Bi2CdS4 (space group C2/m); SCAN; ΔEf -0.44 eV/atom
tetragonal CsAuI3 perovskite, r2SCAN+rVV10 optimized structure; G0W0@r2SCAN; theoretical band-gap energy 0.89 eV; vs expt.: band gap 1.31 eV (mixed-valence double perovskite, direct)
scheelite-type calcium molybdate; DFT-PBE; ΔEf -2.55 eV/atom; vs expt.: formation enthalpy -1545 kJ/mol (298.15 K, solution calorimetry and solubility)
alpha-tin selenide; r2SCAN+rVV10; εs 30.4; vs expt.: static permittivity 45 (orthorhombic, distorted NaCl)
Th3Si2 (space group P4/mbm, no. 127); r2SCAN+D4; lattice constant a 7.831 Å; c lattice constant 4.152 Å; vs expt.: a = 7.835, c = 4.154 Å (tetragonal)
stannite CZTSe; DFT-r2SCAN; mean atomic volume 23.1 Å³/atom; vs expt.: volume 22.93 Å³/atom (diffraction)
cubic titanium tetrabromide; r2SCAN+rVV10; mean atomic volume 34.0 Å³/atom; vs expt.: volume 35.67 Å³/atom (diffraction)
monoclinic TlGaSe2 (space group C2/c); revPBE (remark: it relaxed far from the starting structure); lattice constant a 11.182 Å; unit-cell edge length b 11.240 Å; c lattice constant 16.742 Å; lattice parameter β 100.30 deg; vs expt.: a = 10.772, b = 10.771, c = 15.636 Å (monoclinic layered, literature crystal structure, on the paper's own axes)
Ni2TiAl (space group Fm-3m, no. 225); PBE0; spin moment per Ni atom 0.23 Bohr magnetons
BaIn2O4 (space group P21/c, no. 14), at the r2SCAN geometry; G0W0@PBE; theoretical band-gap energy 2.80 eV; vs expt.: band gap 2.8 eV (monoclinic, powder, diffuse reflectance)
K2ZnSn2Se6 (space group P4/ncc, no. 130), r2SCAN+rVV10 optimized structure; G0W0@r2SCAN; theoretical band-gap energy 3.05 eV; vs expt.: K2ZnSn2Se6 (tetragonal): band gap 1.71 eV
Mn7SiO12 (space group I41/acd, no. 142); r2SCAN+D3 (remark: D3 may have made this false); lattice constant a 9.466 Å; c lattice constant 18.697 Å; vs expt.: a = 9.367, c = 18.583 Å (diffraction)
Sb2O3 (space group Fd-3m); DFT-HSE06; theoretical band-gap energy 4.55 eV; vs expt.: band gap 4.2 eV (senarmontite)
barium copper sulfur fluoride (space group P4/nmm, no. 129); r2SCANh; theoretical band-gap energy 2.60 eV; vs expt.: optical gap 3.2 eV (at about 300 K)
chromium(II) chloride (space group Pnnm, no. 58); AM05; spin moment per Cr atom 3.26 Bohr magnetons; vs expt.: ordered moment 3.68 μB (for Cr, 4.2 K)
Ba5Ta4O15 (space group P-3m1); DFT-PBE; mean atomic volume 14.7 Å³/atom; vs expt.: volume 14.29 Å³/atom (298 K, diffraction)